Simulation summary

At the r2SCAN+D4 level, Cu₃SbS₄ (P4̄3m) shows a formation energy per atom of -0.36 eV per atom. When Cu3SbS4 (I-42m) is measured, the formation enthalpy is -248 kJ/mol (powder, 298 K, EMF).
According to r²SCAN, Ga2Al2As3Sb (C2) (-1% biaxial strain in the (001) plane) (remark: without LO-TO splitting) has an ω_max(Γ) of 361 cm⁻¹.
At the LDA level, Pb₃SnSeTe₃ (P4/mmm) (+3% (001) biaxial strain, out-of-plane dimension fixed) (remark: without LO-TO splitting) shows an ω_max(Γ) of 125 cm⁻¹.
At the vdW-DF-cx level, HfTaNbSi₆ (P2) shows a DOS within ~0.2 eV of EF of 0.225 states/eV per atom.
At the LDA level, LiZrIn₆ (P4/mmm) shows a DOS within ~0.2 eV of EF of 0.376 states/eV per atom.
According to r2SCAN+D3(BJ)-ATM, Cs₂Rb₂NaAg₃S₄ (Fmm2) has a hole effective mass (harmonic mean over directions) of 1.020 m_e.
At the r²SCAN level, CaInP (P3m1) shows an electron band mass of 0.34 m_e.
At the GGA-PBEsol level, PdPt₅Ag₂ (Immm) (+1.6% uniaxial deformation along [001]) shows a DOS within ~0.2 eV of EF of 0.949 states/eV per atom, a strain energy of 1.963 meV per atom and a uniaxial tensile stress (negative in compression) of 2.546 GPa.
According to GGA-PBEsol, La₄Sc₄SeS (C2/m) has a lowest Γ-point phonon frequency excluding acoustic modes (imaginary reported as negative) of 15.90 cm⁻¹.
According to HSE, Hf₂Zr₂N₃ (I4/mmm) (remark: doubtful: it includes the strain energy of another functional's geometry) has a formation energy per atom of -1.58 eV per atom.
At the r²SCAN level, HfNb₂Pt (P4₂/mmc) (at the lattice parameters of TiNb₂Pt) shows an electron-phonon resistivity at 300 K of 31.4 uOhm cm.
At the r²SCAN level, RuAl₄ (P6̄m2) (at the lattice parameters of AgAl₄) shows an e-ph resistivity at 300 K (I ∥ ab) of 10.15 uOhm cm, a c-axis electron-phonon resistivity at 300 K of 7.901 uOhm cm, a dimensionless electron–phonon coupling λel-ph of 0.486 and an electron MFP at 300 K of 10.71 nm.
At the GGA-PBEsol level, Al₂Ge₂O₇ (C2/m) shows a V/N of 10.8 Å3/atom. Experiment gives Al2Ge2O7 (C2/c) a volume of 11.39 Å³/atom (diffraction).
According to vdW-DF3-opt1, SiTe2 (Ibam) (+1.5% biaxial strain in the (001) plane) has a V/N of 33.8 Å3/atom.
At the HSEsol level, TiZnGa (P6̄m2) shows a lowest Γ-point phonon frequency excluding acoustic modes (imaginary reported as negative) of 83.33 cm⁻¹.
At the r2SCAN+SOC level, InAl₄Sb₅ (Imm2) (remark: doubtful) shows an electron band mass of 0.30 m_e.